Calculated properties

Pt5Pu in P6/mmm by r2SCAN → largest atomic magnetic moment 4.85 μ_B, magnetization 0.00 T, unsigned degree of spin polarisation at E_F 0.00 %, lowest energy among non-FM spin configurations, referenced to FM -7 meV per magnetic atom
WGa15Cu16Se24S8 in P1 by r2SCAN (remark: the magnetic order is undecided) → largest atomic magnetic moment 0.49 μ_B, magnetization 0.01 T, lowest energy among non-FM spin configurations, referenced to FM 0.0 meV per magnetic atom
SnSc3 in P6_3/mmc by r2SCAN → largest atomic magnetic moment 0.57 μ_B, magnetization 0.30 T, unsigned degree of spin polarisation at E_F 21 %, lowest energy among non-FM spin configurations, referenced to FM 24 meV per magnetic atom
ZnNi2Ce2 in Immm by r2SCAN → largest atomic magnetic moment 0.63 μ_B, magnetization 0.00 T, unsigned degree of spin polarisation at E_F 0.00 %, lowest energy among non-FM spin configurations, referenced to FM -10 meV per magnetic atom
VO in Pmmn by r2SCAN → largest atomic magnetic moment 2.05 μ_B, magnetization 0.00 T, lowest energy among non-FM spin configurations, referenced to FM -455.4 meV per magnetic atom
TiScP in Pnma by r²SCAN+rVV10 → largest atomic magnetic moment 0.66 μ_B, magnetization 0.00 T, unsigned degree of spin polarisation at E_F 0.00 %, lowest energy among non-FM spin configurations, referenced to FM -7 meV per magnetic atom
Mn4Ge in I4/m by r2SCAN → largest atomic magnetic moment 3.56 μ_B, magnetization 0.00 T, unsigned degree of spin polarisation at E_F 0.00 %, lowest energy among non-FM spin configurations, referenced to FM -187.8 meV per magnetic atom
CrCo in P4/mmm by r2SCAN (remark: the magnetic order is undecided) → largest atomic magnetic moment 2.40 μ_B, magnetization 0.00 T, unsigned degree of spin polarisation at E_F 0.00 %
Fe2ZrSiC in Cmcm by r2SCAN → largest atomic magnetic moment 1.78 μ_B, magnetization 0.00 T, unsigned degree of spin polarisation at E_F 0.00 %, lowest energy among non-FM spin configurations, referenced to FM -40 meV per magnetic atom
Sr16Ru15O48 in P-1 by r2SCAN (remark: the magnetic order is undecided) → largest atomic magnetic moment 1.32 μ_B, magnetization 0.36 T, unsigned degree of spin polarisation at E_F 100 %, lowest energy among non-FM spin configurations, referenced to FM -1 meV per magnetic atom
Sc4TeS2 in R-3m by r2SCAN (remark: the magnetic order is undecided) → largest atomic magnetic moment 0.06 μ_B, magnetization 0.02 T, unsigned degree of spin polarisation at E_F 50 %, lowest energy among non-FM spin configurations, referenced to FM 2 meV per magnetic atom
VZr31N32 in Pm-3m by r2SCAN → largest atomic magnetic moment 1.83 μ_B, magnetization 0.00 T, unsigned degree of spin polarisation at E_F 0.00 %, lowest energy among non-FM spin configurations, referenced to FM -24 meV per magnetic atom
Y4TeS2 in R-3m by r²SCAN+D4 (remark: the magnetic order is undecided) → largest atomic magnetic moment 0.04 μ_B, magnetization 0.01 T, unsigned degree of spin polarisation at E_F 50 %, lowest energy among non-FM spin configurations, referenced to FM 3 meV per magnetic atom
VCa11Sr4O16 in I4/mmm by r²SCAN0 (remark: the magnetic order is undecided) → largest atomic magnetic moment 2.41 μ_B, magnetization 0.08 T, lowest energy among non-FM spin configurations, referenced to FM 0.0 meV per magnetic atom
Ca8Cr7SbF40 in P-1 by r²SCAN+U (remark: the magnetic order is undecided) → largest atomic magnetic moment 2.38 μ_B, magnetization 0.04 T, lowest energy among non-FM spin configurations, referenced to FM -1 meV per magnetic atom
Mn3Mg8O11 in R-3m by HSE06 → largest atomic magnetic moment 4.24 μ_B, magnetization 0.00 T, lowest energy among non-FM spin configurations, referenced to FM -60 meV per magnetic atom
Fe2Al3 in I4/mmm by r2SCAN → largest atomic magnetic moment 1.23 μ_B, magnetization 0.00 T, unsigned degree of spin polarisation at E_F 0.00 %, lowest energy among non-FM spin configurations, referenced to FM -38 meV per magnetic atom
Ta15OsAg16O48 in R-3 by r2SCAN → largest atomic magnetic moment 1.28 μ_B, magnetization 0.00 T, lowest energy among non-FM spin configurations, referenced to FM -6 meV per magnetic atom
VCa2O4 in Pbam by r²SCAN+U (remark: the magnetic order is undecided) → largest atomic magnetic moment 0.80 μ_B, magnetization 0.14 T, lowest energy among non-FM spin configurations, referenced to FM 0.0 meV per magnetic atom
BaLu7W8O32 in P1 by r²SCAN+U (remark: the magnetic order is undecided) → largest atomic magnetic moment 0.41 μ_B, magnetization 0.14 T, lowest energy among non-FM spin configurations, referenced to FM -1 meV per magnetic atom
CoCu8Sr15O24 in C2 by r²SCAN+U → largest atomic magnetic moment 2.64 μ_B, magnetization 0.02 T
In31CuTe16S32 in Cm by r²SCAN+rVV10 (remark: the magnetic order is undecided) → largest atomic magnetic moment 0.44 μ_B, magnetization 0.01 T, lowest energy among non-FM spin configurations, referenced to FM 0.0 meV per magnetic atom
Co2Hf3Si3 in Cmcm by r2SCAN (remark: the magnetic order is undecided) → largest atomic magnetic moment 0.67 μ_B, magnetization 0.13 T, unsigned degree of spin polarisation at E_F 24 %, lowest energy among non-FM spin configurations, referenced to FM 1 meV per magnetic atom
GdHg2 in P6/mmm by r2SCAN → largest atomic magnetic moment 7.32 μ_B, magnetization 1.22 T, unsigned degree of spin polarisation at E_F 26 %, lowest energy among non-FM spin configurations, referenced to FM 5 meV per magnetic atom
TiCu8Sr7O16 in I4/mmm by r²SCAN+U (remark: the magnetic order is undecided) → largest atomic magnetic moment 0.80 μ_B, magnetization 0.03 T, unsigned degree of spin polarisation at E_F 1 %
In7MgSi4F24 in P-43m by PBE0 → largest atomic magnetic moment 0.45 μ_B, magnetization 0.00 T
CoMn3P4 in Pm by r2SCAN → largest atomic magnetic moment 2.36 μ_B, magnetization 0.00 T, unsigned degree of spin polarisation at E_F 0.00 %, lowest energy among non-FM spin configurations, referenced to FM -29 meV per magnetic atom
Ga3Co4Fe in P4/mmm by r2SCAN → largest atomic magnetic moment 3.09 μ_B, magnetization 0.00 T, unsigned degree of spin polarisation at E_F 0.00 %, lowest energy among non-FM spin configurations, referenced to FM -15 meV per magnetic atom
KWBr6 in Cm by r2SCAN (remark: the magnetic order is undecided) → largest atomic magnetic moment 0.65 μ_B, magnetization 0.00 T, lowest energy among non-FM spin configurations, referenced to FM -1 meV per magnetic atom
2H-MnBaO3 in P6_3/mmc by HSE06 → largest atomic magnetic moment 2.54 μ_B, magnetization 0.00 T, lowest energy among non-FM spin configurations, referenced to FM -117 meV per magnetic atom [lab value: ordered moment 1.31 μB (for Mn, 1.7 K, neutron powder diffraction)]
NaBa3In in Cmcm by r²SCAN+rVV10 → largest atomic magnetic moment 0.17 μ_B, magnetization 0.00 T, unsigned degree of spin polarisation at E_F 0.00 %, lowest energy among non-FM spin configurations, referenced to FM -18 meV per magnetic atom
BaV13O18 in P1 by r²SCAN+U (remark: the magnetic order is undecided) → largest atomic magnetic moment 1.93 μ_B, magnetization 0.10 T, lowest energy among non-FM spin configurations, referenced to FM -128 meV per magnetic atom